ScRhAu2 (I4/mmm), Hf_Sc center, 1 in 9 | MACE-MPA-0 (machine-learned potential) | substitution energy E_sub -0.14 eV
RuNi2Cu(11-20) (R3m), 5.1 Å film | BLYP (remark: doubtful) | magnetization M 0.39 Bohr magnetons per atom
Cs2ReFBr5(100) (I4mm), 3.7 Å film | HISS (remark: not the ground state) | EA 3.24 eV
magnesium aluminium oxide spinel, Cu_Mg center, 12.5% Cu | HSE | total spin moment m_s of the cell 1 Bohr magnetons | maximum local spin moment 0.826 Bohr magnetons
Sn5PbSe8 (C2/m) | MACE-MPA-0 (machine-learned potential) (remark: doubtful: it includes the strain energy of another functional's geometry) | enthalpy of mixing ΔH_mix from the R-3m end members Sn3Se4 and Pb3Se4 2.511 meV per atom
SrPd2Al(010) (Pmmn), 10.3 Å film | PET-MAD-S 1.6 (machine-learned potential) | surface energy per unit area 1.19 J m⁻²
HfZr3Sn2N2 (P3m1) | r2SCAN+SOC (remark: doubtful) | DOS within ~0.4 eV of E_F 0.458 states/eV per atom
HgZn4SeTe4 (R3m) | r²SCAN | formation energy from the elements -0.51 eV atom⁻¹
WInO4 (P21/c) | HSE12s+SOC | DOS within ~0.4 eV of E_F 0.272 states/eV per atom
ordered SrS0.2Se0.8 (I4/mmm) | r2SCAN+SOC | formation energy from the elements -2.39 eV atom⁻¹
LaIrNi2(11-20) (R3m), 6.3 Å film | LDA (remark: doubtful: it includes the strain energy of another functional's geometry) | surface energy per unit area 1.89 J m⁻²
MgY3Sc3Se8 (R-3m), Sc_Se⁰ center (5-fold site), 30-atom cell | r²SCAN | DOS within ~0.4 eV of E_F 0.461 states/eV per atom
MgMnBi2S4Cl2 (C2/m), neutral Cl interstitial, 30-atom cell, from the pure elements | HSE (remark: not the ground state; doubtful: it includes the strain energy of another functional's geometry) | energy of formation 1.67 eV
Hf6Al2N (Fm-3m), (111) surface, 20.1 Å film | GGA-PBEsol | vacuum work function 4.30 eV
CaAgPb2 (P4/nmm) | HSE | calculated bandgap 0.00 eV
PdCu3 (P63/mmc) | MACE-MPA-0 (machine-learned potential) | mean atomic volume 12.9 A^3/atom [measured: PdCu3 (P4/mmm): volume 12.50 Å³/atom (diffraction)]
BaCrS3(10-10) (P63/mmc), 17.1 Å film | GGA-PBEsol | mean nearest-neighbor separation 2.497 Å | film thickness measured between the outermost atomic centers 15.19 Å | minimum interatomic distance 2.309 Å
Ba2HfZrO6 (Fm-3m), neutral Hf interstitial, 40-atom cell | r²SCAN (remark: doubtful: the moment doesn't fit the electron count, so bands are partly filled on this k-mesh) | total spin moment m_s of the cell 2.667 Bohr magnetons | maximum local spin moment 1.171 Bohr magnetons
Co2AuSe4 (I41/amd), Va_Au⁰ center, 28-atom cell, from the pure elements | HSE (remark: doubtful: it includes the strain energy of another functional's geometry) | energy of formation 0.84 eV
MnIr5(010) (Cmmm), 17.0 Å film | HSE | DOS within ~0.2 eV of E_F 0.673 states/eV per atom | spin polarization ratio near the Fermi energy 26.59 % | maximum local spin moment 3.848 Bohr magnetons
Bi3Se3O (P63/m), Va_Bi⁰ center, 28-atom cell | r²SCAN (remark: doubtful) | DOS within ~0.4 eV of E_F 0.168 states/eV per atom
YPd2Sn(10-10) (P63/mmc), 7.8 Å film | r²SCAN | vacuum work function 3.62 eV
MgSc3In (Cmcm) | GGA-PBEsol | mean atomic volume 22.3 A^3/atom
ordered In0.5Al0.5Se(010) (Cc), 13.0 Å film | GGA-PBEsol | EA 3.73 eV
Ca6Pd2Ge (P-62m) | r²SCAN | calculated bandgap 0.00 eV
Mg2LaAu4Zn (R-3m), (10-10) surface, 3.9 Å film | PET-MAD-S 1.6 (machine-learned potential) | surface energy per unit area 1.06 J m⁻²
Ga6Al2N7P (P3m1), As_N center (site 3 of 7), 14.3% As | HSE | DOS within ~0.4 eV of E_F 0.047 states/eV per atom
Pb4SnSe2Te3 (Cm) | r2SCAN+rVV10 | orientationally averaged effective hole mass (harmonic average) 0.158 m0
LaPtNi3Pd (Imma) | GGA-PBEsol (remark: doubtful: the cell and its end members may not have kept one structure) | enthalpy of mixing ΔH_mix from the Cmmm end members LaPtPd4 and LaPtNi4 14.63 meV per atom
In6AlSb7 (I-4m2), Va_Sb⁰ center (site 2 of 4), 28-atom cell, from the pure elements | HSE (remark: doubtful: it includes the strain energy of another functional's geometry) | energy of formation 2.54 eV
YCu3O4 (Pm-3n), C_i⁰ center, 32-atom cell | HSE | DOS within ~0.4 eV of E_F 0.251 states/eV per atom
TiAl2 (I41/amd), Pd substituting for Al (next to 8 Al and 4 Ti), 1 in 16 | optB86b-vdW | DOS within ~0.4 eV of E_F 0.491 states/eV per atom